Simulation summary

When C54 TiSi2 (Fddd, no. 70) ([010] axis strained uniaxially by +2.4%) is calculated with PET-MAD-S 1.6 (machine-learned potential), the energy relative to the unstrained cell is 6.084 meV/atom and the uniaxial stress, positive in tension is 5.623 GPa.

We ran GLLB-SC on HfSn3O8 (Cmmm, no. 65) and found that its hole mass (harmonic mean over directions) is 1.962 m_e.

When TaNb2N3 (P-3m1, no. 164) (pressure: 7.5 GPa) is calculated with DFT (r2SCAN), the lattice constant a is 3.101 Å, the lattice constant c is 7.562 Å, the density is 10.78 g/cm³, the mean distance to the nearest neighbour is 2.179 Å, the shortest distance from Nb to its first shell of neighbours is 2.196 Å and the longest distance from Nb to its first shell of neighbours is 2.210 Å.

We ran DFT (r2SCAN) on CuAu-type NiPt and found that its volume is 13.1 Å³ per atom.

When a sheet of SbVN2Cl2 (-1.6% biaxial strain in its plane) is calculated with CHGNet 0.3.0 (machine-learned potential), the energy relative to the unstrained cell is 2.138 meV/atom and the mean in-plane stress, positive in tension is -0.677 N/m.

We ran MACE-MPA-0 (machine-learned potential) on L12 Pt3Al and found that its bulk modulus is 234 GPa.

When an isolated sheet of MgAl2H8 (biaxially strained in plane by +0.5%) is calculated with LAK, the electron affinity is 2.85 eV.

We ran DFT (LDA) on ScTaCl8 (P2, no. 3) (ε_biax = +1% in the (001) plane) and found that its calculated smallest direct gap is 2.037 eV.

We ran r2SCAN+D4 on Ca3Ga (Fm-3m, no. 225) (pressure: 2 GPa) and found that its volume is 28.0 Å³ per atom.

When LiInO2 (R-3m, no. 166) ([0001] axis strained uniaxially by -0.75%) is calculated with PBE+D3(BJ), the energy relative to the unstrained cell is 0.253 meV/atom and the uniaxial stress, positive in tension is -0.988 GPa.

We ran PET-OMat-S (machine-learned potential) on CaMg2Bi2 (P-3m1, no. 164) (+1% uniaxial deformation along [1-100], cell otherwise fixed) and found that its energy relative to the unstrained cell is 0.600 meV/atom and its uniaxial stress, positive in tension is 0.626 GPa.

When Cd2SeTe (P3m1, no. 156) (ε_biax = -1.5% in the (0001) plane) is calculated with PET-OMat-S (machine-learned potential), the lowest optical phonon at the zone centre (negative if imaginary) is 29.12 cm⁻¹.

We ran hybrid DFT (HSE06) on an isolated sheet of GaAsSe2Te (with the lattice vectors of ScAsSe2Te) and found that its calculated band gap is 0.76 eV.

Experimentally, SiO2 (Fd-3m) has a formation enthalpy of -905.5 kJ/mol (high cristobalite, 298 K). We ran TPSS on ideal β-cristobalite SiO2 and found that its energy of formation is -2.89 eV per atom.

We ran DFT-PBE on MnSi2 (I4/mcm) and found that its volume is 12.5 Å³ per atom.

When Sn3S2Se4 (C2/m) (C2/m order with 44% unlike pairs) is calculated with PBE+D3(BJ), the energy relative to the C2/m order with 56% unlike pairs is -0.630 meV/atom.

When Mn7CrP2As4 (Cm) is calculated with DFT-PBE, the lattice constant a is 13.11 Å, the lattice constant b is 3.331 Å, the lattice constant c is 8.797 Å and the β of the conventional cell is 100.1 °.

When TiTa2NbCo8 (R3m, no. 160) (+1.6% uniaxial deformation along [0001], cell otherwise fixed) is calculated with DFT-PBEsol, the density of states within about 0.4 eV of the Fermi level is 1.439 states/eV per atom, the spin polarisation near the Fermi level is -8.79 %, the largest spin moment on one atom is 0.297 μB, the energy relative to the unstrained cell is 4.087 meV/atom and the uniaxial stress, positive in tension is 6.847 GPa.

When HfTa3O8 (P4/mmm) is calculated with SevenNet-0 (machine-learned potential), the energy of formation is -2.67 eV per atom.

We ran DFT-PBE on B2NP (P3m1) (-1% biaxial strain in the (11-20) plane) and found that its lattice constant a is 2.878 Å, its lattice constant c is 4.822 Å, its density is 3.176 g/cm³, its mean distance to the nearest neighbour is 1.683 Å, its shortest distance from P to its first shell of neighbours is 1.841 Å and its longest distance from P to its first shell of neighbours is 1.958 Å.

We ran PET-OMat-S (machine-learned potential) on MgNi4S8 (R-3m) and found that its volume is 17.9 Å³ per atom.

When MgSn5As4 (P-42m) is calculated with rSCAN (remark: doubtful), the density of states within about 0.2 eV of the Fermi level is 0.230 states/eV per atom.

We ran DFT (r2SCAN) on Ge2Si3C3Sn2 (R3m, no. 160) and found that its energy of formation is 0.44 eV per atom.

When vacancy-ordered double perovskite Rb2TeCl6 (Fm-3m, no. 225) is calculated with GW (G0W0@PBE), the calculated smallest direct gap is 4.577 eV.

We ran DFT-PBE on NaNbN2 (R-3m, no. 166) and found that its calculated smallest direct gap is 1.312 eV.

When Al2GaP2As (Imm2) is calculated with DFT-PBE, the density is 3.317 g/cm³, the mean distance to the nearest neighbour is 2.406 Å, the lattice constant a is 3.948 Å, the lattice constant b is 3.949 Å, the lattice constant c is 16.73 Å and the mean distance from the Al site to its 4 nearest neighbours is 2.410 Å.

We ran DFT (r2SCAN) on In4YSc3N8 (P3m1, no. 156) (ε_biax = -3% in the (11-20) plane) and found that its calculated band gap is 1.11 eV.

We ran DFT (LDA) on AlMoCo2 (Cmmm, no. 65) and found that its calculated band gap is 0.00 eV.

When an isolated sheet of Bi6SSe4Te4 is calculated with DFT-PBEsol (remark: doubtful), the hole mass (harmonic mean over directions) is 0.350 m_e.

We ran MACE-MPA-0 (machine-learned potential) on Ta2VC3 (Immm, no. 71) (ε_biax = -2.4% in the (001) plane) and found that its volume is 10.3 Å³ per atom.

We ran DFT-PBE on NbWSSe3 (P3m1, no. 156) (ε_biax = +1% in the (0001) plane) and found that its density of states within about 0.2 eV of the Fermi level is 0.495 states/eV per atom.

In experiments on FePt (P4/mmm), the ordered moment is 2.8 μB (for Fe, by neutron diffraction, on a bulk sample). We ran DFT (r2SCAN) on fct FePt and found that its density of states within about 0.2 eV of the Fermi level is 0.562 states/eV per atom, its mean Fermi velocity is 5.873 10⁵ m/s, its spin polarisation near the Fermi level is -49.79 % and its largest spin moment on one atom is 3.169 μB.